When the (100) facet of NaZnSb (space group P4/nmm, no. 129) (film thickness 11.0 Å) is calculated with r2SCAN+D3(BJ), the ionisation energy is 3.7 eV.
We ran PBE on the (001) surface of Sc2AlN3 (space group Immm) (13.9 Å film) and found that its ionisation energy is 3.4 eV.
When a two-dimensional crystal of 3R-MoS2 (2L) is calculated with HSE06@PBE (remark: doubtful), the ionisation energy is 5.5 eV. In the lab, MoS2 (2H monolayer, P63/mmc) shows an ionisation energy of 6.02 eV (monolayer, UPS).
We ran PBE on the (11-20) facet of ordered In0.5Ga0.5Bi (space group P3m1, no. 156) (film thickness 9.4 Å) and found that its ionisation energy is 4.3 eV.
When the (110) surface of zinc-blende SiGe (space group F-43m) (11.7 Å film, hydrogen-capped) is calculated with LDA, the ionisation energy is 4.6 eV.
When a two-dimensional crystal of InGaSSe (space group R3m, no. 160) (number of layers: 1) is calculated with PBE+D3(BJ) (remark: doubtful), the ionisation energy is 5.9 eV.
When the (100) facet of Cs2CuNbSe4 (space group Fddd, no. 70) (film thickness 5.7 Å) is calculated with HSE06, the ionisation energy is 4.4 eV.
We ran PBEsol on a two-dimensional crystal of GeP (space group C2/m, no. 12) (2L) and found that its ionisation energy is 4.9 eV.
When a two-dimensional crystal of BiSbTe3 is calculated with PBEsol, the ionisation energy is 5.1 eV.
When a two-dimensional crystal of trigonal SbI3 (number of layers: 1) is calculated with rev-vdW-DF2, the ionisation energy is 6.3 eV.
We ran HSE06@PBE on the (11-20) facet of InBPSb (space group P3m1, no. 156) (film thickness 3.9 Å) and found that its ionisation energy is 5.5 eV.
When the (10-10) facet of Pb6S5Se (space group P-3m1, no. 164) (film thickness 7.4 Å) is calculated with PBEsol, the ionisation energy is 5.1 eV.
When a two-dimensional crystal of PdTa2N3Br3 (space group Cm, no. 8) (number of layers: 1) is calculated with LDA (remark: doubtful), the ionisation energy is 6.4 eV.
We ran r2SCAN on the (100) facet of ordered PbS0.5Se0.5 (space group P4/nmm, no. 129) (film thickness 6.4 Å) and found that its ionisation energy is 4.7 eV.
We ran PBE+D3(BJ) on a two-dimensional crystal of 2H-PbI2 (number of layers: 1) and found that its ionisation energy is 6.3 eV.
We ran PW91 on the (110) surface of Rb2KCrF6 (space group Fm-3m) (9.5 Å film) and found that its ionisation energy is 4.2 eV.
When a sheet of BiSb5Te9 (space group Cm) (2 layers) is calculated with r2SCAN, the ionisation energy is 4.9 eV.
When the (010) facet of ordered Sn0.5Si0.5O2 (space group Cmmm, no. 65) (film thickness 12.9 Å) is calculated with PBEsol, the ionisation energy is 7.3 eV.
When the (101) facet of rutile TiO2 (film thickness 10.0 Å) is calculated with PBE, the ionisation energy is 6.7 eV. Experiment gives TiO2 (P42/mnm) an ionisation energy of 8 eV ((110) face).
We ran HSE06@PBE on the (001) facet of tetragonal γ-LiAlO2 (film thickness 9.4 Å) and found that its ionisation energy is 7.7 eV.
When the (110) facet of cubic CdSe (space group F-43m, no. 216) (film thickness 10.8 Å) is calculated with PBE, the ionisation energy is 5.7 eV. When CdSe (wurtzite, P63mc) is measured, the ionisation energy is 6.62 eV ((110) face, photothreshold).
We ran PBE on the (010) facet of TaNbO5 (space group P21/m, no. 11) (film thickness 5.8 Å) and found that its ionisation energy is 6.2 eV.
When the (11-20) facet of ordered CaCl1.5Br0.5 (space group P-6m2, no. 187) (film thickness 4.7 Å) is calculated with PBE0@PBE, the ionisation energy is 8.1 eV.
When the (010) facet of InGaPAs (space group Cm, no. 8) (film thickness 8.2 Å) is calculated with r2SCAN, the ionisation energy is 5.4 eV.
We ran r2SCAN on the (110) surface of PbSnTe2 (space group P4/mmm) (19.4 Å film) and found that its ionisation energy is 4.3 eV.
When the (110) facet of Sn2F3I (space group Cmcm, no. 63) (film thickness 4.1 Å) is calculated with HSE06@PBE, the ionisation energy is 6.1 eV.
We ran r2SCAN+D3(BJ) on a two-dimensional crystal of ordered Hf0.6Zr0.4S2 (space group C2/m, no. 12) (number of layers: 1) and found that its ionisation energy is 6.7 eV.
We ran LDA on the (100) facet of ordered AlP0.2As0.8 (space group I-4, no. 82) (film thickness 17.8 Å) and found that its ionisation energy is 4.9 eV.
We ran r2SCAN on the (001) surface of Ge (space group Cmcm) (6.6 Å film, hydrogen-capped) and found that its ionisation energy is 4.5 eV.
We ran PBE+D3(BJ) on the (100) facet of BaBiO2Br (space group I4mm, no. 107) (film thickness 8.1 Å) and found that its ionisation energy is 4.8 eV.
When the (11-20) facet of ordered In0.5Ga0.5Te (space group R-3m, no. 166) (film thickness 4.3 Å) is calculated with r2SCAN, the ionisation energy is 5.5 eV.
We ran PBE on the (11-20) facet of HfSiC2 (space group R3m, no. 160) (film thickness 9.9 Å) and found that its ionisation energy is 3.7 eV.